DFT results

Compound; Space group; System; Theory; Remark; Result; experiment
Sb; P4/mmm; -; LDA; doubtful: it includes the strain energy of another functional's geometry; energy relative to the I41/amd structure -78.40 meV/atom; -
wurtz-stannite CdAg₂GeS₄; -; -; r2SCAN; -; "density 4.778 g/cm³; mean distance to the nearest neighbour 2.339 Å; lattice constant a 7.793 Å; lattice constant b 7.089 Å; lattice constant c 6.656 Å; mean distance from the Ag site to its 4 nearest neighbours 2.549 Å"; density = 4.8334 g/cm³ (orthorhombic, Pmn2_1, X-ray density)
MoTaN₂; P3̄m1; -; AM05; -; volume 10.1 Å³/atom; -
GeSi₅; P2/m; -; PBEsol; -; "lattice constant a 6.696 Å; lattice constant b 3.871 Å; lattice constant c 9.469 Å; density 2.883 g/cm³; mean distance to the nearest neighbour 2.357 Å; β of the conventional cell 90.02 °"; -
TiHfB₄; P6/mmm; -; LAK; -; volume 9.3 Å³/atom; -
WSi₂; P6/mmm; -; LDA; -; calculated band gap 0.00 eV; WSi2 (hexagonal, P6222): band gap = 0.4 eV (film, from temperature dependence of resistivity, resistivity versus temperature)
TaMoS2Se2; P-6m2; +3% uniaxial strain along [1-100]; PBE+D3(BJ); -; mean transverse strain -0.520 %; -
Zn₂MgO₃; Imm2; at p = 10 GPa; mBJ; -; mean electron mass 0.39 m_e; -
SnSi₄C₅; P3m1; -; PBEsol; doubtful: it includes the strain energy of another functional's geometry; energy of formation 0.05 eV/atom; -
TiGe3O8; Immm; -; PBEsol; -; volume 9.8 Å³/atom; -
TiN; -; (001) plane strained biaxially by +3.6%, remaining dimensions unchanged; SevenNet-l3i5 (machine-learned potential); without LO-TO splitting; top optical phonon 462 cm-1; -
ReW₃S₄Se₄; P3m1; ε_biax = -2% in the (0001) plane; GFN1-xTB (tight binding); -; density of states within about 0.4 eV of the Fermi level 0.290 states/eV per atom; -
CaF2-type Al₂Pt; -; ε_biax = +2% in the (001) plane; PET-OMAD-S (machine-learned potential); -; volume 17.4 Å³/atom; unstrained Al2Pt (Fm-3m): volume = 17.20 Å³/atom (diffraction)
ZnPdMg₂; P4/mmm; -0.5% [001] uniaxial strain; revPBE; -; "density of states within about 0.2 eV of the Fermi level 0.305 states/eV per atom; energy relative to the unstrained cell 0.090 meV/atom; uniaxial stress, positive in tension -0.306 GPa"; -
Pt₃Co₃Fe₂; P4mm; -; PBE; -; net moment 1.48 μB/atom; -
CdMgTe2; P3m1; -; GW (G0W0@PBEsol); -; calculated band gap 2.18 eV; -
MgSi₂; R3̄m; +0.8% [0001] uniaxial strain; PBEsol; -; "lattice constant a 3.712 Å; lattice constant c 14.38 Å; density 2.335 g/cm³; mean distance to the nearest neighbour 2.535 Å; shortest distance from Si to its first shell of neighbours 2.375 Å; longest distance from Si to its first shell of neighbours 2.375 Å"; -
post-perovskite IrCaO₃; -; -; LDA; doubtful; "density of states at the Fermi level 0.795 states/eV per atom; largest spin moment on one atom 0.000 μB"; -
HfSnS4; P-4m2; -; MACE-MPA-0 (machine-learned potential); -; "elastic constant C11 59.25 GPa; elastic constant C12 114.4 GPa; elastic constant C13 29.22 GPa; elastic constant C33 43.90 GPa; elastic constant C44 -35.00 GPa"; -
Bi₄ZnMgO₁₂; Pm; -; PBEsol; -; calculated band gap 0.17 eV; -
Hg2ZnTe3; Imm2; +1.5% biaxial strain in the (010) plane; LDA; -; volume 31.5 Å³/atom; -
HgCdSe₂; P3m1; -2.4% [11̄00] uniaxial strain; PBE; -; lowest optical phonon at the zone centre (negative if imaginary) 26.35 cm⁻¹; -
GaMn₃N; P4/mmm; ε_biax = +3% in the (001) plane; PBEsol; "not the ground state; doubtful: the cells may be in different spin or electronic states, so their differences needn't come from the stated change"; "lattice constant c 3.685 Å; density 7.525 g/cm³; mean distance to the nearest neighbour 2.042 Å; shortest distance from Ga to its first shell of neighbours 2.666 Å; strain normal to the (001) plane -1.229 %"; -
cubic perovskite TiPbO₃; -; -; PBEsol; -; energy of formation -2.39 eV/atom; TiPbO3 (macedonite, P4mm): formation enthalpy = -1198.7 kJ/mol, or -2.4847 eV/atom (298.15 K)